[SCAN] geikielite (MgTiO3) (R-3): formation energy from the elements = -3.29 eV atom⁻¹ [observed: formation enthalpy = -1570 kJ/mol (298 K, Kubaschewski's thermochemical tables)]
[r2SCANh] hexagonal InSc₃ (P6₃/mmc): formation energy from the elements = -0.39 eV atom⁻¹
[PET-OMat (a learned potential that was trained on PBE), at its own relaxed structure and not DFT's] rock-salt HfN (Fm-3m): formation energy from the elements = -1.75 eV atom⁻¹ [observed: formation enthalpy = -88.2 kcal/mol (B1, 298 K)]
[MS2] SmBiW2O9 (Pnma): formation energy from the elements = -2.31 eV atom⁻¹
[revPBE+D3] KEuPSe4 (P21/m): formation energy from the elements = -0.99 eV atom⁻¹
[B3LYP] K2B4O7 (P-1): formation energy from the elements = -2.60 eV atom⁻¹ [observed: K2B4O7 (phase not stated): formation enthalpy = -796.9 kcal/mol (polycrystal, 298 K, solution calorimetry)]
[rev-vdW-DF2] livingstonite HgSb₄S₈: formation energy from the elements = -0.28 eV atom⁻¹
[MS2] CrP₄ (C2/c): formation energy from the elements = -0.31 eV atom⁻¹
[r2SCAN meta-GGA] BN (F-43m): formation energy from the elements = -1.30 eV atom⁻¹ [observed: formation enthalpy = -266.1 kJ/mol, or -1.379 eV/atom (cubic (c-BN), 298 K)]
[MS2] CrB-type PtZr: formation energy from the elements = -1.12 eV atom⁻¹ [observed: formation enthalpy = -190 kJ/mol]
[HSE06+D3] Co2Al5 (P63/mmc): formation energy from the elements = -0.35 eV atom⁻¹ [observed: formation enthalpy = -70 kcal/mol (298 K)]
[HSE06 hybrid DFT] In₃AgK₂Se₆ (C2/c): formation energy from the elements = -0.89 eV atom⁻¹
[B3LYP] RbSc(SeO3)2 (P63mc): formation energy from the elements = -1.86 eV atom⁻¹
[DFT (PBE)] La2O2(SO4) (C2/c): formation energy from the elements = -2.70 eV atom⁻¹
[HSEsol] SnVRh₂ (I4/mmm): formation energy from the elements = -0.77 eV atom⁻¹
[BLYP] rock-salt TbN: formation energy from the elements = -1.64 eV atom⁻¹ [observed: formation enthalpy = -332 kJ/mol (rock salt)]
[r2SCAN+D3] CdTl₄I₆ (P4/mnc): formation energy from the elements = -0.74 eV atom⁻¹
[HSEsol] ordered Ba₀.₆Sr₀.₄TiO₃ (C2/m): formation energy from the elements = -3.36 eV atom⁻¹
[r2SCAN meta-GGA] WTe₂ (Pmn2₁): formation energy from the elements = -0.12 eV atom⁻¹ [observed: formation enthalpy = -38 kJ/mol (single crystal, 298.15 K, fluorine combustion calorimetry)]
[B3LYP] In₂Na₂GeS₆ (Cc): formation energy from the elements = -0.91 eV atom⁻¹
[r2SCAN+D3] L12 Al₃U: formation energy from the elements = -0.25 eV atom⁻¹ [observed: formation enthalpy = -108.4 kJ/mol (298 K, adiabatic calorimetry)]
[r2SCAN+D3] VAgK₂S₄ (Fddd): formation energy from the elements = -1.11 eV atom⁻¹
[vdW-DF3-opt2] Pt₃Ho (Pm-3m): formation energy from the elements = -1.08 eV atom⁻¹
[r2SCANh] antifluorite Mg₂Si: formation energy from the elements = -0.21 eV atom⁻¹ [observed: formation enthalpy = -63.59 kJ/mol (cubic)]
[revPBE+D3] K2CuIn3Se6 (C2/c) (remark: it relaxed far from the starting structure): formation energy from the elements = -0.70 eV atom⁻¹
[SCAN] cubic TaC: formation energy from the elements = -0.58 eV atom⁻¹ [observed: formation enthalpy = -144.8 kJ/mol (face-centred cubic)]
[RPA] Ti₃Na₂O₇ (P2₁/m), on the r2SCAN structure (remark: from hcp Ti): formation energy from the elements = -2.94 eV atom⁻¹ [observed: formation enthalpy = -3482 kJ/mol, or -3.007 eV/atom (298 K, Kubaschewski's thermochemical tables)]
[r2SCAN, corrected for spin-orbit coupling] Ba3NiSb2O9 (P63mc): formation energy from the elements = -2.25 eV atom⁻¹
[BEEF-vdW, with its ensemble's spread] antifluorite Li₂Te (Fm-3m): formation energy from the elements = -1.05 eV atom⁻¹ [observed: formation enthalpy = -85 kcal/mol, or -1.23 eV/atom (298 K)]
[AM05] CsInTe2 (C2/c): formation energy from the elements = -0.72 eV atom⁻¹
[OFR2] D022 Al₃V (I4/mmm): formation energy from the elements = -0.31 eV atom⁻¹ [observed: formation enthalpy = -111 kJ/mol (at 298 K, by calorimetry)]
[vdW-DF2] alpha-MoO3 (Pnma): formation energy from the elements = -2.23 eV atom⁻¹ [observed: formation enthalpy = -745.2 kJ/mol (molybdite, 298 K)]